Computed values

double perovskite Ba₂LiOsO₆, biaxial ε∥ = +0.75%, (111) plane / GGA-PBEsol / density of states N(E) averaged over approximately EF ± 0.2 eV 0.504 states/eV per atom
Y4Sb2Te3 (P-43m) / PBE0 / calculated band gap Eg 1.14 eV
Mg₂SiO₄ (P-3m1), biaxial ε∥ = +1.5%, (10-10) plane / GGA-PBEsol / lowest zone-center optical phonon frequency (negative if imaginary) 142.1 cm^-1
BiSbSTe₂, free-standing 2D crystal, in-plane εxx = εyy = -1% / TPSS / IP 5.17 eV
CuPt-ordered GaSb₀.₅As₀.₅ / DFT-LDA (remark: doubtful) / density of states N(E) averaged over approximately EF ± 0.2 eV 0.023 states/eV per atom
4H-Ge, biaxial ε∥ = +1%, (0001) plane / GFN1-xTB (tight binding) / strain energy per atom 2.120 meV/atom / half-trace of the in-plane stress tensor (compression negative) 1.356 GPa
Pt₃Zn₃Sn₂ (Pm), +1.6% uniaxial deformation along [010] / SevenNet-0 (machine-learned potential) / strain energy per atom 0.669 meV/atom / uniaxial stress (+ tensile, − compressive) 0.724 GPa
CuAu-ordered CuInS2 (P-4m2) / PET-OMAD-S (machine-learned potential) (remark: without LO-TO splitting) / highest phonon wavenumber at q = 0 (without LO–TO splitting) 298 cm^-1; vs expt.: CuInS2 (I-42d): highest zone-centre phonon 328 cm⁻¹ (infrared spectroscopy)
ZnSnPAs (I2₁2₁2₁) / revPBE / calculated band gap Eg 0.46 eV
W₃Se₅S, free-standing 2D crystal, in-plane εxx = εyy = +0.5% / rSCAN (remark: doubtful) / IP 5.33 eV
Sc₂InGaN₄ (Pmm2), (001) plane strained biaxially by +1%, remaining dimensions unchanged / PET-OMAD-S (machine-learned potential) / strain energy per atom 3.280 meV/atom / half-trace of the in-plane stress tensor (compression negative) 4.609 GPa
MoSSe (P-3m1) / GFN1-xTB (tight binding) (remark: doubtful: it relaxed to a cell whose proportions differ from the given one's by over 8%) / bulk elastic modulus 48 GPa